Calculated properties

Q: What does DFT (PBE) give for Fe₃CoB₂ (Fmm2, No. 42)?
A: The cell parameter a is 4.211 angstrom, the cell length b is 7.085 angstrom, the c is 7.147 angstrom, the density ρ is 7.727 g cm⁻³, the ⟨dNN⟩ is 2.136 angstrom and the shortest Co–neighbor distance in the first coordination shell is 2.140 angstrom.

Q: What does PBE+U give for Sr4VMo2O12 (P-1)?
A: The cell parameter a is 5.602 angstrom, the cell length b is 5.608 angstrom and the c is 9.555 angstrom.

Q: What does r2SCAN meta-GGA give for Au4CuIn2Sn (Pmm2) (at 12 GPa)?
A: The cell parameter a is 3.171 angstrom, the cell length b is 4.327 angstrom, the c is 10.43 angstrom, the density ρ is 13.92 g cm⁻³, the ⟨dNN⟩ is 2.702 angstrom and the shortest In–neighbor distance in the first coordination shell is 2.581 angstrom.

Q: What does DFT (PBEsol) give for PbSnO₃ (I4/m, No. 87) (-3% (001) biaxial strain)?
A: The cell parameter a is 12.80 angstrom, the c is 3.990 angstrom, the density ρ is 7.598 g cm⁻³, the ⟨dNN⟩ is 2.035 angstrom, the shortest Sn–neighbor distance in the first coordination shell is 1.949 angstrom and the maximum first-shell Sn–neighbour separation r_max is 2.219 angstrom.
When unstrained PbSnO3 (phase not stated) is measured, the density is 8.1 g/cm³.

Q: What does DFT (PBEsol) give for Y₂Sc₂InN₅ (R3m, No. 160) (-0.75% [0001] uniaxial strain)?
A: The cell parameter a is 3.320 angstrom, the c is 39.72 angstrom, the density ρ is 5.947 g cm⁻³, the ⟨dNN⟩ is 2.310 angstrom, the shortest Y–neighbor distance in the first coordination shell is 2.354 angstrom and the maximum first-shell Y–neighbour separation r_max is 2.396 angstrom.

Task: estimate the DFT (PBE) result for InAlO₃ (Cc, No. 9).
Answer: cell parameter a 9.874 angstrom, cell length b 6.128 angstrom, c 5.445 angstrom, density ρ 4.091 g cm⁻³, ⟨dNN⟩ 1.839 angstrom and β (conventional cell) 110.7 °

Task: estimate the DFT (PBE) result for Pr₄V₇Sn₂Ge₄ (C2/m, No. 12).
Answer: cell parameter a 16.45 angstrom, cell length b 4.380 angstrom, c 11.64 angstrom and β (conventional cell) 121.2 °

Task: estimate the DFT (PBE) result for Y8CrIn3 (P63mc).
Answer: cell parameter a 10.60 angstrom and c 6.909 angstrom

Q: What does DFT (PBEsol) give for Hf₃Ti₂Ga₃ (P6₃/mcm, No. 193)?
A: The cell parameter a is 7.784 angstrom, the c is 5.388 angstrom, the density ρ is 9.872 g cm⁻³, the ⟨dNN⟩ is 2.713 angstrom, the shortest Hf–neighbor distance in the first coordination shell is 2.720 angstrom and the maximum first-shell Hf–neighbour separation r_max is 3.304 angstrom.

Q: What does DFT (PBE) give for ordered Al₀.₂₅In₀.₂₅Ga₀.₅Sb (Pm, No. 6) (-1.6% (001) biaxial strain)?
A: The cell parameter a is 6.213 angstrom and the cell length b is 4.398 angstrom.

Task: estimate the DFT (PBEsol) result for CdMnZnTe₃ (Imm2, No. 44).
Answer: cell parameter a 4.424 angstrom, cell length b 4.434 angstrom, c 18.81 angstrom, density ρ 5.541 g cm⁻³ and ⟨dNN⟩ 2.687 angstrom

Q: What does DFT (PBEsol) give for CuInSe₂ (P4̄m2, No. 115) (pressure: 2 GPa)?
A: The cell parameter a is 4.062 angstrom, the c is 5.683 angstrom, the density ρ is 5.955 g cm⁻³, the ⟨dNN⟩ is 2.429 angstrom, the shortest In–neighbor distance in the first coordination shell is 2.594 angstrom and the maximum first-shell In–neighbour separation r_max is 2.594 angstrom.
In experiments on CuInSe2 (I-42d) at ambient pressure, the density is 5.75 g/cm³.

Task: estimate the DFT (PBE) result for NaTlO₂ (R3̄m, No. 166).
Answer: cell parameter a 3.415 angstrom, c 16.73 angstrom, density ρ 7.644 g cm⁻³ and ⟨dNN⟩ 2.378 angstrom
Experimentally, NaTlO2 (R-3m) has a = 3.35, c = 16.5 Å (powder, diffraction).

Task: estimate the DFT (PBE) result for ordered NiGe₀.₂₅Si₀.₇₅ (R3, No. 146) (-0.5% (0001) biaxial strain).
Answer: cell parameter a 6.402 angstrom, c 8.059 angstrom, density ρ 6.821 g cm⁻³, ⟨dNN⟩ 2.380 angstrom, shortest Ni–neighbor distance in the first coordination shell 2.357 angstrom and maximum first-shell Ni–neighbour separation r_max 2.888 angstrom

Q: What does r2SCAN meta-GGA give for TiWSi₄ (Amm2, No. 38) (-2.4% [001] uniaxial strain)?
A: The cell parameter a is 3.882 angstrom, the cell length b is 3.382 angstrom, the c is 12.58 angstrom, the density ρ is 6.916 g cm⁻³, the ⟨dNN⟩ is 2.551 angstrom and the shortest Ti–neighbor distance in the first coordination shell is 2.621 angstrom.

Q: What does DFT (PBE) give for ZnAl₂CGe (P3m1, No. 156) (remark: doubtful)?
A: The cell parameter a is 3.332 angstrom, the c is 8.796 angstrom and the ⟨dNN⟩ is 2.287 angstrom.

Q: What does DFT (PBEsol) give for BaSrHf2O6 (P4/mmm) (-1.2% uniaxial strain along [001])?
A: The cell parameter a is 4.134 angstrom, the c is 8.150 angstrom, the density ρ is 8.081 g cm⁻³, the ⟨dNN⟩ is 2.216 angstrom, the shortest Hf–neighbor distance in the first coordination shell is 2.013 angstrom and the maximum first-shell Hf–neighbour separation r_max is 2.067 angstrom.

Task: estimate the r2SCAN meta-GGA result for Sn3Ge3As8 (R-3m) (at 2 GPa).
Answer: cell parameter a 7.879 angstrom, c 18.60 angstrom, density ρ 5.846 g cm⁻³, ⟨dNN⟩ 2.540 angstrom, shortest Ge–neighbor distance in the first coordination shell 2.453 angstrom and maximum first-shell Ge–neighbour separation r_max 2.607 angstrom

Task: estimate the DFT (PBEsol) result for ordered W₀.₅Mo₀.₅N (P3m1, No. 156).
Answer: cell parameter a 5.677 angstrom, c 5.675 angstrom, density ρ 12.91 g cm⁻³ and ⟨dNN⟩ 2.144 angstrom

Task: estimate the DFT (PBE) result for Na₉Sn₄ (Cmcm, No. 63).
Answer: cell parameter a 5.428 angstrom, cell length b 9.415 angstrom, c 29.28 angstrom, density ρ 3.027 g cm⁻³, ⟨dNN⟩ 3.162 angstrom and shortest Sn–neighbor distance in the first coordination shell 2.847 angstrom
When it is measured, a = 5.42, b = 9.39, c = 29.62 Å (diffraction, on the paper's own axes).

Task: estimate the r2SCAN meta-GGA result for Hg₆SSe₂Te₃ (P3m1, No. 156).
Answer: cell parameter a 4.488 angstrom, c 21.99 angstrom, density ρ 7.691 g cm⁻³, ⟨dNN⟩ 2.708 angstrom, shortest Te–neighbor distance in the first coordination shell 2.803 angstrom and maximum first-shell Te–neighbour separation r_max 2.842 angstrom

Task: estimate the r2SCAN meta-GGA result for NbVO₅ (Cm, No. 8).
Answer: cell parameter a 12.28 angstrom, cell length b 3.703 angstrom, c 4.038 angstrom, density ρ 4.050 g cm⁻³, ⟨dNN⟩ 1.760 angstrom and β (conventional cell) 90.77 °

Q: What does r2SCAN meta-GGA give for AlSiGeTaO₈ (I4̄m2, No. 119)?
A: The cell parameter a is 6.256 angstrom, the c is 6.169 angstrom, the density ρ is 6.006 g cm⁻³ and the ⟨dNN⟩ is 1.727 angstrom.

Task: estimate the DFT (PBEsol) result for Al₈NAs₄Sb₃ (P3m1, No. 156).
Answer: cell parameter a 4.035 angstrom, c 26.65 angstrom, density ρ 3.955 g cm⁻³, ⟨dNN⟩ 2.411 angstrom, shortest Al–neighbor distance in the first coordination shell 1.856 angstrom and maximum first-shell Al–neighbour separation r_max 2.678 angstrom